{"formula": "NiGe", "sg": "P4/nmm, No. 129", "xc": "r²SCAN", "lattice constant a [Å]": 3.298, "lattice constant c [Å]": 4.768, "density [g/cm³]": 8.409, "mean distance to the nearest neighbour [Å]": 2.341, "shortest distance from Ni to its first shell of neighbours [Å]": 2.341, "longest distance from Ni to its first shell of neighbours [Å]": 2.775}
{"formula": "Sr₂Ag₂NiO₂Se₂", "sg": "I4/mmm, No. 139", "xc": "GGA-PBEsol", "lattice constant a [Å]": 3.957, "lattice constant c [Å]": 19.96, "density [g/cm³]": 6.797, "mean distance to the nearest neighbour [Å]": 2.450, "experiment": "a = 4.094 Å (powder)"}